| formula | space group | expt. | theory | remark | energy of formation [eV/atom] |
|---|---|---|---|---|---|
| PtP2 | P-3m1 | - | PBE+D3(BJ) | - | -0.27 |
| zirconium tantalum carbide ZrTa5C6 | C2/m | - | PW91 | - | -0.76 |
| titanium silicide TiSi | Fm-3m | TiSi (Pnma): formation enthalpy = -145 kJ/mol (direct reaction calorimetry) | PET-OMat-S (machine-learned potential) | - | -0.44 |
| CSi9 | Cm | - | PET-OMat-S (machine-learned potential) | - | 0.10 |
| Cu2CdPbS4 | P4mm | - | rev-vdW-DF2 | - | -0.16 |
| rubidium vanadium chromium oxide RbVCrO6 | Imma | - | RPBE | - | -1.70 |
| In2AlP2Sb | Imm2 | - | PET-OMat-S (machine-learned potential) | - | -0.22 |
| CaV2As2O10 | Fdd2 | - | PBE+U | - | -2.29 |
| Y2Ag2MgSn | P3m1 | - | PBE | - | -0.38 |
| RhCo intermetallic | Cmmm | - | PET-OMat-S (machine-learned potential) | - | 0.23 |
| ordered SnSe0.25Te1.75 | Pm | - | r2SCAN+rVV10 | doubtful: it includes the strain energy of another functional's geometry | -0.17 |
| ScAgZr2O6 | I-42m | - | SevenNet-l3i5 (machine-learned potential) | - | -2.68 |
| lithium indium telluride LiInTe2 | Imma | - | PBEsol | - | -0.50 |
| RbVAs2O8 | R-3 | - | PBE+U | - | -1.92 |
| Zr6SiGeO16 | C2 | - | MACE-MPA-0 (machine-learned potential) | - | -3.22 |
| Ga2B3N4P | R3m | - | PBE+D3 | doubtful: it includes the strain energy of another functional's geometry | -0.53 |